We ran DFT-LDA on a Sb-for-Sn substitution in MgTl2SnS4 (I-42m) (1 in 4) (remark: doubtful: it includes the strain energy of another functional's geometry) and found that its energy of substitution is 1.49 eV. When Y2CuZn4Ga3 (P-4m2) is calculated with DFT (PBEsol), the computed band gap is 0.00 eV. When Ta2NbSi2 (P4/mbm) is calculated with DFT (PBEsol), the E_f is -0.63 eV/atom. We ran DFT (PBEsol) on Ti2Ni2Sn (P42/mnm) (remark: without LO-TO splitting) and found that its highest optical phonon frequency at Γ is 281 cm^-1. We ran HLE16 on Sc3NO3 (P21/m) and found that its mh* (harmonic average over directions) is 1.367 m_e. We ran vdW-DF2 on a neutral vacant As site (site 1 of 3) in GaAl5PAs5 (R3) (24-atom cell, from the pure elements) (remark: doubtful) and found that its formation enthalpy is 3.94 eV. When a neutral vacant Sb site (site 1 of 3) in In7P4Sb3 (P1) (28-atom cell, from the pure elements) is calculated with N12 (remark: doubtful: it includes the strain energy of another functional's geometry), the formation enthalpy is 2.09 eV. We ran HSE06 hybrid DFT on a Bi-for-Si substitution in LaCu2GeSi (I4mm) (1 in 5) and found that its energy of substitution is 0.50 eV. We ran HSE06 hybrid DFT on Cd2Hg2SSe3 (P3m1) and found that its computed band gap is 0.60 eV. When neutral Al on the Ir site (site 3 of 3) in La2Ir4AlSn3 (P-4m2) (30-atom cell) is calculated with r2SCAN meta-GGA, the D(E) averaged from about 0.4 eV below to about 0.4 eV above EF is 0.492 states/eV per atom. When a neutral vacant Ni site in Ta3Ni (Pm-3n) (32-atom cell) is calculated with v2-sregTM, the D(E) averaged from about 0.4 eV below to about 0.4 eV above EF is 1.009 states/eV per atom. We ran DFT (PBEsol) on the (010) surface of Zr2PtGe (P21/m) (5.9 Å film) and found that its surface formation energy is 1.96 J m-2. We ran DFT (PBEsol) on Co4PdNi(11-20) surface (P-6m2) (6.3 Å film) and found that its computed band gap is 0.00 eV. We ran rVV10 on a neutral vacant Se site (site 3 of 3) in Pt3TeS2Se3 (P3m1) (36-atom cell, from the pure elements) and found that its formation enthalpy is 1.67 eV. When neutral As on the P site (site 3 of 4) in InGa7P7As (Cm) (32-atom cell, from the pure elements) is calculated with r2SCAN meta-GGA, the formation enthalpy is 0.16 eV. We ran HISS+SOC on a (100) surface slab of TlHBr2 (about 7 Å thick (on the ordered crystal's own axes), with Cl for the outermost Br) and found that its computed lowest direct bandgap is 3.688 eV. We ran DFT-LDA on a sheet of 2H-WS2 (P63/mmc) (4 layers) and found that its electron affinity χ is 4.29 eV. Measurements on WS2 (R3m) find an electron affinity of 3.62 eV (film, 1 layer, inverse photoemission with UPS). When Ba2NH (P-3m1) is calculated with HSE06 hybrid DFT, the computed band gap is 2.44 eV. We ran WC on Mn2FeAs (F-43m) and found that its D(E) averaged from about 0.4 eV below to about 0.4 eV above EF is 0.755 states/eV per atom, its degree of spin polarisation around EF is 76.52 % and its largest local magnetic moment (spin contribution) is 2.547 μB. When Ca2AgSbS4 (P2/m) is calculated with HSE06 hybrid DFT, the volume per atom is 22.4 Å^3/atom. When AuGaS2(010) surface (Cc) (4.2 Å film) is calculated with HISS (remark: doubtful: it includes the strain energy of another functional's geometry), the surface formation energy is -0.01 J m-2. We ran r2SCAN meta-GGA on V3CrMoAl (I4/mmm) and found that its volume per atom is 13.6 Å^3/atom. We ran r2SCAN meta-GGA on HfZrNb2N4 (C2/m) and found that its D(E) averaged from about 0.4 eV below to about 0.4 eV above EF is 0.258 states/eV per atom. We ran DFT (PBEsol) on Cu2ZnAl2 (Pmmn) and found that its K0 is 114 GPa. We ran rMS-RPBEl on CsCrTe2 (C2/m) and found that its largest local magnetic moment (spin contribution) is 3.323 μB. We ran DFT-LDA on Ir3Rh(0001) surface (P63/mmc) (11.0 Å film) (remark: doubtful: it includes the strain energy of another functional's geometry) and found that its surface formation energy is 3.25 J m-2. When a Ni-for-In substitution (6-fold site) in In3S4 (I41/amd) (1 in 12) is calculated with DFT (PBEsol), the lattice constant c is 10.96 angstrom, the mean dopant-site bond length (CN = 6) is 2.338 angstrom and the relative change in volume per atom is -5.702 %. We ran r2SCAN meta-GGA on a S-for-As substitution (site 1 of 4) in CdIn4As4Se (R3m) (1 in 16) and found that its lattice constant a is 4.344 angstrom, its lattice constant c is 52.69 angstrom, its mean dopant-site bond length (CN = 4) is 2.670 angstrom and its relative change in volume per atom is 0.412 %. When MoSe2 (Pa-3) is calculated with r2SCAN meta-GGA, the volume per atom is 20.8 Å^3/atom. We ran HISS on a (001) surface slab of LaPtGa2 (about 9 Å thick (on the ordered crystal's own axes), with Sn for the outermost Ga) and found that its electron work function is 4.45 eV. When neutral Y on the In site in SrY3In4 (P4/mmm) (32-atom cell, from the pure elements) is calculated with DFT (PBEsol) (remark: doubtful), the formation enthalpy is 1.34 eV. We ran HSE06 hybrid DFT on Co substituting for Ni in RuRh2NiAl4 (Amm2) (1 in 4) and found that its D(E) averaged from about 0.4 eV below to about 0.4 eV above EF is 0.163 states/eV per atom.